Within r2SCAN, Hg2SnS4 [I-4] (remark: without LO-TO splitting) is found to have a maximum zone-center phonon frequency (no LO-TO splitting) of 340 cm^-1.

Within r2SCAN+rVV10, PbTeO3 [P21/m] (remark: without LO-TO splitting) is found to have a maximum zone-center phonon frequency (no LO-TO splitting) of 729 cm^-1.

Within r2SCAN, ordered Hf<sub>0.5</sub>Zr<sub>0.5</sub>O<sub>2</sub> [P2<sub>1</sub>2<sub>1</sub>2] (remark: without LO-TO splitting) is found to have a maximum zone-center phonon frequency (no LO-TO splitting) of 778 cm^-1.

Within r2SCAN, PbBi<sub>2</sub>Ta<sub>2</sub>O<sub>9</sub> [Fmm2] (remark: without LO-TO splitting) is found to have a maximum zone-center phonon frequency (no LO-TO splitting) of 789 cm^-1.

alpha-ZrNBr was studied in r2SCAN+D4 (remark: without LO-TO splitting), where its maximum zone-center phonon frequency (no LO-TO splitting) equals 655 cm^-1.

Within r2SCAN+rVV10, K2BaSnS4 [Cm] (remark: without LO-TO splitting) is found to have a maximum zone-center phonon frequency (no LO-TO splitting) of 336 cm^-1.

Within r2SCAN, ordered K<sub>1.5</sub>Na<sub>0.5</sub>SO<sub>4</sub> [P-3m1] (remark: without LO-TO splitting) is found to have a maximum zone-center phonon frequency (no LO-TO splitting) of 1208 cm^-1.

Within r2SCAN, LiMgPS4 [I-4] (remark: without LO-TO splitting) is found to have a maximum zone-center phonon frequency (no LO-TO splitting) of 555 cm^-1.

Within r2SCAN, UGeV<sub>2</sub>O<sub>10</sub> [C2/c] (remark: without LO-TO splitting) is found to have a maximum zone-center phonon frequency (no LO-TO splitting) of 1009 cm^-1.

Experimentally, BaZrO3 (Pm-3m) has a highest zone-centre phonon of 520 cm⁻¹ (cubic perovskite, ceramic, IR spectroscopy). Within HSE06, cubic perovskite BaZrO<sub>3</sub> (remark: without LO-TO splitting) is found to have a maximum zone-center phonon frequency (no LO-TO splitting) of 496 cm^-1.

Ba[BO(OH)<sub>2</sub>]<sub>2</sub> [C2/m] was studied in r2SCAN (remark: without LO-TO splitting), where its maximum zone-center phonon frequency (no LO-TO splitting) equals 2886 cm^-1.

Au3TaTe4 [P-43m] was studied in PBEsol (remark: without LO-TO splitting), where its maximum zone-center phonon frequency (no LO-TO splitting) equals 190 cm^-1.